crystal	space group	case	functional	remark	calculated band-gap energy [eV]	observed
RuNi2Cu2	C2/m, monoclinic	ε_biax = +1.5% in the (100) plane	PBEsol	-	0.00	-
Ca2RuNbO6	I4/m, tetragonal	-	SCAN	-	0.00	-
LiTi3S6	P-3m1, trigonal	ε_biax = +2% in the (0001) plane	PBE+D3(BJ)	-	0.00	-
Li2GeMoO6	R-3, rhombohedral	-	PBEsol	-	2.38	-
SrAl2ZrO6	P4/mmm, tetragonal	-	r2SCAN	-	2.12	-
TiAl	P-6m2, hexagonal	ε_biax = +0.8% in the (11-20) plane	PBE	-	0.00	unstrained TiAl (phase not stated): band gap = 0 eV (metallic, no gap)
SnO2	P6_3/mmc, hexagonal	-	HSE06@PBE	-	3.52	SnO2 (phase not stated): band gap = 3.5 eV (approximate value, undoped n-type)
wurtzite AlN	P63mc	-1.5% uniaxial strain along [11-20]	GW (G0W0@PBE)	-	5.62	unstrained AlN (wurtzite, P63mc): band gap = 6.2 eV (298 K)
InAsO4	Cmmm, orthorhombic	-	PBEsol0	-	2.59	-
HgCdSe2	P3m1	+1.5% shear strain between [1-100] and [0001]	PBE	-	0.00	-
TiSi3O8	P3, trigonal	in the GeSi3O8 lattice	PBEsol	-	4.34	-
A15 Ti3Hg	Pm-3n	-	WC	-	0.00	-
KBiHf2O6	P4/mmm, tetragonal	-	PBE	-	2.27	-
RbCd2AsSe	I-4m2	-	PBE0	doubtful: the step to a band edge, which was taken from another method's bands, may not hold here	0.00	-
AlSb	Immm	-	HSEsol	-	0.00	AlSb (sphalerite, F-43m): band gap = 1.6 eV (298 K)
InSc2N3	Immm, orthorhombic	in the YSc2N3 lattice	PBEsol	-	1.06	-
Ga2AlPAs2	I-4m2, tetragonal	ε_biax = +2% in the (001) plane	GW (G0W0@PBEsol)	-	1.53	-
TiTe2	-	ultrathin sheet	HSEsol	-	0.71	-
W2Mo2Te5SSe2	Cm, monoclinic	ε_biax = +2.4% in the (100) plane	vdW-DF-cx	-	0.40	-
Sr2TiMnO6	P4/mmm, tetragonal	ε_biax = +1.6% in the (001) plane	HSE06	not the ground state	0.00	-
In2GaAlAs3P	Cm	-1.2% biaxial strain in the (001) plane	PBEsol	-	0.47	-
PbSb2O6	R-3m	at 3 GPa	B3LYP	-	3.89	PbSb2O6 (P-31m): optical gap = 3.54 eV (taking the edge as indirect, at an unstated temperature, by diffuse reflectance, on a powder)
Pt10Zn3Sn3	Amm2	+2.4% biaxial strain in the (100) plane, other dimensions held	PBEsol	-	0.00	-
Ge3Si3N8	P-6, hexagonal	ε_biax = +1% in the (0001) plane	HSE06@PBE	-	4.23	-